r²SCAN+D3(BJ) predicts that InB3N4 (space group C2/m) has a density of 4.054 g/cm³, a mean distance to the nearest neighbour of 1.555 Å, a lattice constant a of 28.77 Å, a lattice constant b of 2.625 Å, a lattice constant c of 4.410 Å and a β of the conventional cell of 90.17 °.

PBEsol gives Y4Al4Ge3Si (space group Amm2) an energy of formation of -0.7 eV/atom.

GW (G0W0@PBE) predicts that WSSe (space group P-3m1) (remark: doubtful) has a calculated band gap of 1.3 eV. In the lab, WSSe (P3m1) shows an optical gap of 1.89 eV (film, 1 layer, 4 K, reflectance contrast and photoluminescence).

PBEsol predicts that In₂AlP₂As (space group Imm2) (in the In₂GaP₂As lattice) has a mean distance to the nearest neighbour of 2.439 Å and a mean distance from the Al site to its 4 nearest neighbours of 2.415 Å.